Simulation summary

optPBE-vdW gives the (110) surface of AgCaSr (I4mm) (10.7 Å thick film) a work function of 2.88 eV.

r²SCAN gives HgP2 (Pna21) an energy of formation of -0.01 eV/atom.

HSE06 gives beta-magnesium molybdate a calculated widest gap near the Fermi level of 5.164 eV and a calculated gap between filled and empty levels of 5.164 eV. Experiment gives it an optical gap of 4.97 eV (the energy at which the edge's Urbach tails converge, from 100 to 500 K, by optical absorption, on a single crystal).

HSEsol predicts that TiCu3Ag5 (Imm2) (remark: doubtful: it includes the strain energy of another functional's geometry) has an energy of mixing from TiCu8 and TiAg8 in the I4/mmm structure of 59.71 meV/atom.

r²SCAN predicts that a neutral titanium vacancy defect in Bi2CoTi4 (C2/c) (28 atoms/cell) has a density of states within about 0.4 eV of the Fermi level of 0.899 states/eV per atom.

PBEsol predicts that calcium substituting for lanthanum (19-fold site) in Ti2La2SiO9 (C2/m) (1 out of 4) has a substitution energy of 4.00 eV.

r²SCAN predicts that a neutral sulfur vacancy defect (next to 4 Cd) in ZnCd3S2Te2 (Pmm2) (relative to the pure elements, supercell of 32 atoms) has a defect formation energy of 2.97 eV.

rMS-RPBEl gives a neutral aluminum vacancy defect (next to 4 As) in Al5As3Se3 (Pm) (33 atoms/cell) (remark: doubtful: the moment doesn't fit the electron count, so bands are partly filled on this k-mesh) a calculated widest gap near the Fermi level of 1.178 eV and a calculated gap between filled and empty levels of 0.000 eV.

r²SCAN predicts that a neutral Zn vacancy in ZnB2CrO6 (R-3) (40-atom cell) has a density of states within about 0.4 eV of the Fermi level of 0.188 states/eV per atom, a spin polarisation near the Fermi level of 99.75 %, a net spin moment of the cell of 6 μB and a largest spin moment on one atom of 1.972 μB.

HSE06 gives indium substituting for lead in lead diselenide (PbSe2) (I4/mcm) (1 out of 8) a calculated gap between filled and empty levels of 0.000 eV.

PBEsol gives a neutral indium antisite on the phosphorus site (site 1 of 5) in In8P5As3 (P3m1) (48 atoms/cell) (remark: doubtful: the moment doesn't fit the electron count, so bands are partly filled on this k-mesh) a net spin moment of the cell of 1.556 μB and a largest spin moment on one atom of 0.198 μB.

HSE06 predicts that a neutral gallium antisite on the platinum site in GaPt2Ti3 (P4/mmm) (relative to the pure elements, supercell of 24 atoms) (remark: doubtful: it includes the strain energy of another functional's geometry) has a defect formation energy of 0.86 eV.

r²SCAN gives a neutral C vacancy in Zr3AlCN (P-3m1) (36-atom cell, from the pure elements) a defect formation energy of 2.77 eV.

PET-OMat-S (machine-learned potential) gives AlIn4Sb5 (I-4m2) a volume of 35.2 Å³/atom.

PBEsol gives Ge substituting for Ni (site 2 of 3) in Mn2Fe4Co3Ni3 (Pm) (1 in 12) (remark: doubtful) a lattice constant a of 4.912 Å, a lattice constant b of 2.456 Å, a lattice constant c of 10.77 Å, a mean distance from the doped site to its 12 nearest neighbours of 2.509 Å and a change in volume per atom of 0.420 %.

PBEsol predicts that Ru substituting for Ti in TiRh3 (Pm-3m) (1 in 8) has a density of states within about 0.4 eV of the Fermi level of 0.834 states/eV per atom.